Computed values

monoclinic Bi2HgO2S2 (space group C2/m, No. 12) by r²SCAN+D4 → volume 20.7 Å³/atom
orthorhombic GdIS (space group Pmmn, No. 59) by DFT (PBE) → volume 39.9 Å³/atom
trigonal Ag2NiO2 (space group P-3m1, No. 164) by DFT (r2SCAN) → volume 12.5 Å³/atom [experiment: Ag2NiO2 (R-3m): volume = 11.82 Å³/atom (diffraction)]
rhombohedral lead ferrotantalate (Pb2FeTaO6) (space group R3m, No. 160) by r²SCAN+U → volume 13.0 Å³/atom
Yb2VO4 (space group P21/c) by r²SCAN+U → volume 11.8 Å³/atom
CsZnVF6 (space group Imma) by DFT (r2SCAN) → volume 15.7 Å³/atom
Fe5Ir3 (space group Im-3m) by DFT (PBE) → volume 13.1 Å³/atom
orthorhombic Li2MnO2 (space group Immm, No. 71) by DFT (r2SCAN) → volume 9.8 Å³/atom [experiment: Li2MnO2 (P-3m1): volume = 9.38 Å³/atom (diffraction)]
monoclinic Lu2S5Sr2 (space group Cm, No. 8) by r²SCAN+rVV10 → volume 24.5 Å³/atom
tetragonal As2GaIr4KZn (space group P4/mmm, No. 123) by DFT (r2SCAN) → volume 18.0 Å³/atom
tetragonal LiLuN4Si2 (space group I-4, No. 82) by DFT (r2SCAN) → volume 10.8 Å³/atom
trigonal Li3Sb2Y (space group P-3m1, No. 164), no spin by DFT (r2SCAN) → volume 21.3 Å³/atom
r-Al2Ti by DFT (r2SCAN) → volume 15.7 Å³/atom [experiment: Al2Ti (Cmmm): volume = 16.09 Å³/atom (diffraction)]
orthorhombic CuO2Pt (space group Pmna, No. 53) by DFT (r2SCAN) → volume 11.8 Å³/atom
hexagonal BePd3Sc3Si2 (space group P-62m, No. 189) by DFT (r2SCAN) → volume 15.8 Å³/atom
cubic O6SiSr2Ti (space group Fm-3m, No. 225) by hybrid DFT (HSE06) → volume 10.7 Å³/atom
triclinic As3K2SbTe2 (space group P-1, No. 2) by r²SCAN+rVV10 → volume 32.8 Å³/atom
rhombohedral AlB4O12Sc3 (space group R32, No. 155) by DFT (PBE) → volume 10.4 Å³/atom
hexagonal Ba2CuO6Re (space group P6_3mc, No. 186), no spin by DFT (r2SCAN) → volume 14.0 Å³/atom
triclinic As3Cu4P5Si (space group P-1, No. 2) by hybrid DFT (HSE06) → volume 17.6 Å³/atom
orthorhombic As3Co3Mn2V (space group Pmmn, No. 59) by DFT (r2SCAN) → volume 13.6 Å³/atom
Cs2CrTiCl6 (space group C2) by r²SCAN+U → volume 28.9 Å³/atom
hexagonal Mn2NiSe3 (space group P6_3/mcm, No. 193) by DFT (r2SCAN) → volume 18.8 Å³/atom
cubic Ba2ISb (space group Fm-3m, No. 225) by HSEsol → volume 37.2 Å³/atom